DFT results

When GaAl₂N₃ [Cmc2₁] (temperature: 300) is calculated with Boltzmann equation in r²SCAN, the directionally averaged lattice contribution to the thermal conductivity at 300 K (DFT, r2SCAN) is 109.8 W m-1 K-1, the κ_lat along the lowest-conductivity axis (T = 300 K, BTE, r²SCAN) is 106.24 W m-1 K-1, the κL,max/κL,min at 300 K (r2SCAN, BTE) is 1.07, the mean fractional phonon linewidth at T = 300 K from r²SCAN Boltzmann transport calculations is 0.30 % and the fraction of the phonon thermal conductivity carried by interband tunneling at 300 K (r2SCAN BTE) is 0.00 %. When ZnInAsSe [Pmn21] is calculated with r2SCAN, the bulk elastic modulus is 59 GPa. We ran evGW0 from r²SCAN on ZnAlAsS [R3m] and found that its smallest direct gap from eigenvalue self-consistent GW0 is 2.80 eV. We ran r2SCAN on MgMoN2 [P63/mmc] and found that its cell volume per atom is 9.7 A^3/atom. Measurements on it find a volume of 9.68 Å³/atom (298 K, diffraction). We ran r2SCAN on RaTa₂O₆ [Cmcm] and found that its κL along the highest-κ direction at 300 K (r2SCAN, BTE) is 4.78 W m-1 K-1. We ran G0W0 from r²SCAN on filled skutterudite Co₄SnSb₁₂ and found that its excited-electron lifetime at 2 eV from one-shot GW is 9.4 fs, its inelastic mean free path of electrons at 2 eV from one-shot GW is 5.8 nm, its inelastic mean free path of electrons at 5 eV from one-shot GW is 1.1 nm, its quasihole lifetime at 2 eV from one-shot GW is 10.2 fs and its hot-hole inelastic mean free path λh at 2 eV from one-shot GW is 1.8 nm. When HgCdO₂ [C2/m] (temperature: 300, mass of: O, mass: 79.0) is calculated with Boltzmann equation in r²SCAN+rVV10, with O's mass set to 79, the r2SCAN BTE 4ph share of heat-carrying phonon scattering at T = 300 K with mass substitution on one element is 9.1 %, the mean free path above which phonons carry half of the heat at 300 K (Boltzmann transport equation, r²SCAN, altered mass for one element) is 18.4 nm, the a-axis lattice thermal conductivity κ_lat at 300 K with mass substitution on one element (r2SCAN, phonon BTE) is 4.69 W m-1 K-1, the κl,b (300 K, BTE, r2SCAN, mass substitution on one element) is 5.98 W m-1 K-1 and the r²SCAN Boltzmann transport lattice thermal conductivity κ_lat along c at 300 K with an artificial mass for one element is 7.29 W m-1 K-1. When MoCr₄ [I4/m] is calculated with r²SCAN, for the best-conducting or the mean polarisation (remark: above a zero of ε1 at 0.64 eV that is too damped to count), the energy of the first plasmon for the polarisation of highest conductivity or averaged over polarisations is 10.42 eV. We ran r2SCAN on purple plague (AuAl2) [Fm-3m] and found that its formation energy is -0.48 eV atom⁻¹. When it is measured, the formation enthalpy is -30.2 kcal/mol, or -0.437 eV/atom (298 K). We ran r2SCAN on stannite-type CFTSe and found that its bulk elastic modulus is 64 GPa. When Sr₂FeUO₆ [P2₁/c] is calculated with r²SCAN+U, the mass per unit volume is 6.81 g/cm³ and the E_hull (compound itself excluded from the hull) is -2 meV atom⁻¹. When Ho2TeSe2 [Immm] is calculated with HSE06, the cell volume per atom is 31.6 A^3/atom. When tetragonal mercury(II) oxide is calculated with r2SCAN, the net spin moment is 0.00 Bohr magnetons per atom. We ran r2SCAN on the (301) surface of TaMo2Be2 [P4/mbm] and found that its workfunction is 4.40 eV. When the (103) facet of lanthanum titanium oxynitride (LaTiO₂N) [I2₁2₁2₁] is calculated with r2SCAN, the ionization energy is 4.72 eV. We ran r²SCAN, with independent particles on In₃AlBi₄ [P4̄3m] and found that its k_film(193 nm) is 2.08 and its film refractive index at 193 nm is 0.59. We ran perturbation theory (r²SCAN) on BiSb₃Te₆ [R3m] and found that its high-frequency dielectric constant used as input to AMSET is 33.3. When Ca₃Pd₄Ge₄ [Immm] is calculated with isotropic Eliashberg theory in r²SCAN, the isotropic Eliashberg Tc (r2SCAN, SOC-corrected where applicable) is 0.4 K. We ran HSE06+D3 on CdSbS₂Cl [Pnma] and found that its calculated smallest direct gap is 2.61 eV, its mass per unit volume is 4.94 g/cm³ and its E_hull (compound itself excluded from the hull) is -18 meV atom⁻¹. We ran r2SCAN on stannite Cu2ZnSiTe4 [I-42m] and found that its κL along the highest-κ direction at 300 K (r2SCAN, BTE) is 9.22 W m-1 K-1. We ran r²SCAN+rVV10 on Al2Ge4O10(O2) [P-1] and found that its κL along the highest-κ direction at 300 K (r2SCAN, BTE) is 22.38 W m-1 K-1. When Co₅Al₆ [Immm] is calculated with r2SCAN, the cell volume per atom is 12.2 A^3/atom. We ran r2SCAN on Ti2WGa [Fm-3m] and found that its formation energy is -0.28 eV atom⁻¹. We ran HSE06 on Sr₆CeO₈ [Fm3̄m] and found that its cell volume per atom is 18.0 A^3/atom. When Ce₅Nb₂O₁₂ [C2/m] is calculated with Boltzmann equation in r²SCAN (remark: without scattering by electrons or spins), the κL,max/κL,min at 300 K (r2SCAN, BTE) is 1.30, the κ_lat along the lowest-conductivity axis (T = 300 K, BTE, r²SCAN) is 4.96 W m-1 K-1 and the directionally averaged lattice contribution to the thermal conductivity at 300 K (DFT, r2SCAN) is 5.73 W m-1 K-1. We ran PBEsol on Tm₃B₅O₁₂ [Pmna] and found that its bulk elastic modulus is 206 GPa. We ran r2SCAN on spinel LiTi2O4 [Fd-3m] and found that its cell volume per atom is 10.5 A^3/atom. Experimentally, it has a volume of 10.55 Å³/atom (diffraction). We ran r2SCAN on a Cu₂MgSiTeSe₃(010) slab [Cm] and found that its surface formation energy is 0.55 J/m^2. When CaRuRhSi₂ [I4̄m2] is calculated with r2SCAN, the cell volume per atom is 16.7 A^3/atom. When Mg6SeS5 [C2/m] is calculated with HSE06, the κ_lat (a axis, 300 K, HSE06 BTE) is 6.02 W m-1 K-1, the HSE06-BTE κl ∥ b at 300 K is 5.67 W m-1 K-1, the component of the lattice thermal conductivity tensor along c at 300 K (DFT-HSE06, BTE) is 6.07 W m-1 K-1, the κ-weighted median phonon MFP (HSE06, BTE, 300 K) is 38.1 nm, the orientation-averaged phonon thermal conductivity at 300 K excluding phonon-isotope scattering (BTE with the HSE06 hybrid functional) is 5.92 W m-1 K-1 and the fractional four-phonon scattering rate Γ4/Γ_tot of heat-carrying phonons at 300 K from the HSE06 Boltzmann transport equation (BTE) is 10.0 %. When Cd₂GeSe₄ [I4̄2m] is calculated with HSE06, the cell volume per atom is 29.0 A^3/atom. When nickel nitride (Ni₃N) [P6₃22] is calculated with phonons alone in r²SCAN, at 300 K, the conduction-electron mean free path at 300 K calculated with r2SCAN plus any correction for spin-orbit interaction is 6.1 nm and the phonon-limited electrical resistivity at 300 K is 28.67 micro-ohm cm. As measured, Ni3N (hexagonal, P6322) has a resistivity of 75 μΩ cm.